We ran HSE06 on PbGeS2 (space group R3m) and found that its calculated band gap is 0.66 eV.

When NaCl-type BaO is calculated with r2SCAN, the incompressibility is 76 GPa. Measurements on it find a bulk modulus of 66.2 GPa (6-coordinated).

We ran r2SCAN on rhombohedral NbScC2 (space group R-3m, #166) and found that its shear elastic modulus is 175 GPa and its Young modulus is 421 GPa.

We ran r2SCAN+rVV10 on tetragonal ZrLiSb (space group P4/nmm, #129) and found that its crystallographic density Dx is 6.06 g/cm^3, its decomposition energy (negative if stable) is 44 meV atom⁻¹, its cohesive energy per atom is 4.22 eV atom⁻¹ and its electronic density of states at the Fermi level N(EF) is 0.41 per eV per atom.

We ran r2SCAN on PrRhIn (space group P-62m) (remark: 4f levels left out) and found that its calculated band gap is 0.00 eV.

We ran r2SCAN on Zr3SnO8 (space group P-1) (remark: without LO-TO splitting) and found that its highest Γ-point phonon frequency is 772 cm-1.

We ran HSE06 on trigonal Bi2BaO6 (space group P-31m, #162) and found that its calculated band gap is 2.81 eV. In the lab, it shows an optical gap of 1.93 eV (diffuse reflectance).

We ran r2SCAN+rVV10 on monoclinic Ca4Tl3O9 (space group C2/m, #12) and found that its E_f is -2.01 eV atom⁻¹.

We ran r2SCAN on Zr2TcTl (space group Fm-3m) and found that its magnetic moment per atom is 0.00 Bohr magnetons per atom.

When Tl2BeCl4 (space group Pnma) is calculated with HSE06, the calculated direct band gap is 5.05 eV and the calculated band gap including spin-orbit coupling is 4.63 eV.

We ran r2SCAN on LiEuCu2As2 (space group P-3m1) and found that its incompressibility is 77 GPa.

When monoclinic IrP2 (space group P21/c, #14) is calculated with HSE06, the calculated direct band gap is 2.15 eV and the calculated band gap including spin-orbit coupling is 1.19 eV. Experimentally, it has an optical gap of 1.0 eV (arsenopyrite, powder, 295 K, approximate, diffuse reflectance).

We ran band alignment (HSE06, as a correction to r2SCAN+rVV10) on the (0001) trigonal Bi2SrO6 surface (space group P-31m, #162) (remark: about 1.9 eV more on a face of like energy) and found that its energy barrier for hole transfer from rutile-phase TiO2 calculated with HSE06 is -1.75 eV.

We ran r2SCAN on tetragonal TlTc2Ti3 (space group P4/mmm, #123) and found that its magnetic moment per atom is 0.00 Bohr magnetons per atom.

When Ni4Au2Si7 (space group C2/m) is calculated with r2SCAN+rVV10, the magnetic moment per atom is 0.00 Bohr magnetons per atom.

When the (2 1 1) triclinic TiCa16Ge15O48 surface (space group P-1, #2) is calculated with r2SCAN, the surface formation energy is 1.36 J/m2.

When cubic Ag3AsO4 (space group P-43n, #218) is calculated with r2SCAN, the E_f is -0.74 eV atom⁻¹. As measured, it has a formation enthalpy of -634 kJ/mol (cubic, 298 K).

We ran r2SCAN+rVV10 on orthorhombic InAuSe2 (space group Fdd2, #43) and found that its magnetic moment per atom is 0.00 Bohr magnetons per atom.

We ran r2SCAN on the (331) surface of Pt6CuSn (space group Fm-3m) and found that its surface formation energy is 1.70 J/m2.

We ran a hybrid's calculation of manganese's light (HSE06 ΔSCF on r2SCAN+U's structure, scaled to measurement) on monoclinic WZnO4 (space group P2/c, #13) and found that its luminescence energy of divalent manganese is 1.768 eV.

When the (1 0 3) tetragonal BaLi2Sb2 surface (space group I4/mmm, #139) is calculated with r2SCAN+rVV10, the surface formation energy is 0.61 J/m2.

We ran r2SCAN on orthorhombic CrBiCaO5 (space group Pbca, #61) (remark: the magnetic order is undecided) and found that its magnetic moment per atom is 0.12 Bohr magnetons per atom.

When monoclinic Sb3AsTe6 (space group P21/m, #11) is calculated with r2SCANh, the calculated direct band gap is 0.57 eV, the calculated band gap including spin-orbit coupling is 0.38 eV, the crystallographic density Dx is 5.69 g/cm^3 and the decomposition energy (negative if stable) is 33 meV atom⁻¹.

When the (1 1 0) B2 AlNi surface is calculated with the study of adsorption in the RPA (on RPBE's orbitals and structures), the RPA site-preference energy of CO (top minus best other site) is -0.24 eV and the E(top) − E(best other site) for H in the RPA is 0.20 eV.

We ran r2SCAN on the (11-20) surface of ZrFe6Sn6 (space group P6/mmm) and found that its surface formation energy is 1.16 J/m2.

When the (0 1 0) orthorhombic La4P3Se surface (space group Cmmm, #65) is calculated with RPBE (remark: on the La2PSe side of (010), next to La and P), the activation barrier Ea for dissociating gaseous N2 on the surface, calculated with the RPBE functional is 2.63 eV and the RPBE energy of N2 fragments coadsorbed on neighboring sites is 0.58 eV.

We ran r2SCAN on a neutral vacancy on the Hf sublattice (VHf) in tetragonal TiHfBa2O6 (space group P4mm, #99) and found that its total magnetic moment change ΔM upon vacancy formation is 2 μB.

We ran PBEsol against the same mixture relaxed again on triclinic ordered ZrSn0.125Si0.875 (space group P-1, #2) (compare: mixture) and found that its ΔE vs. competing-phase mixture (PBEsol) is 51 meV atom⁻¹.

We ran r2SCAN+rVV10 on CaCu4Al8 (space group I4/mmm) and found that its incompressibility is 107 GPa.

When the (1 1 1) orthorhombic InCo2Tb2 surface (space group Cmmm, #65) is calculated with r2SCAN, the work function Φ is 3.78 eV.

When the (2 0 -1) monoclinic Ag3MgLi surface (space group P21/m, #11) is calculated with r2SCAN, the work function Φ is 3.98 eV.

We ran r2SCAN on NaTl-type InLi and found that its incompressibility is 39 GPa. Experimentally, it has a bulk modulus of 39 GPa (NaTl type).